cubic SrTiO3 (space group Pm-3m), +1.6% uniaxial strain along [110]
functional: GGA-PBEsol
calculated minimum direct energy gap: 2.107 eV
measured: unstrained SrTiO3 (cubic perovskite, Pm-3m): smallest direct gap = 3.77 eV (single crystal, 300 K, spectroscopic ellipsometry)

MgO8SnTa2 (space group Amm2, #38), -1% biaxial strain parallel to (010)
functional: r²SCAN0
calculated minimum direct energy gap: 4.763 eV

AsGa6N5 (space group P31m, #157), +1.6% biaxial strain parallel to (0001)
functional: r²SCAN+rVV10
calculated minimum direct energy gap: 1.083 eV

Bi4Ti3O12 (space group C2/m), -0.8% biaxial strain in the (001) plane
functional: LDA
calculated minimum direct energy gap: 2.131 eV

beta-GaSe (space group P6_3/mmc, #194), +0.8% biaxial strain parallel to (0001)
functional: HSE06@PBE
calculated minimum direct energy gap: 1.394 eV
measured: unstrained GaSe (P63/mmc): smallest direct gap = 1.97 eV (powder, diffuse reflectance)

AsMg3P (space group Pmm2, #25), +2% biaxial strain parallel to (001)
functional: GW (G0W0 from PBE)
calculated minimum direct energy gap: 1.921 eV

ordered Mg0.5Hg0.5S (space group R3m, #160), -3.6% biaxial strain parallel to (0001)
functional: LDA
calculated minimum direct energy gap: 0.702 eV

CuIn2PS2 (space group I-4m2, #119), P = 3 GPa
functional: HSE
calculated minimum direct energy gap: 1.139 eV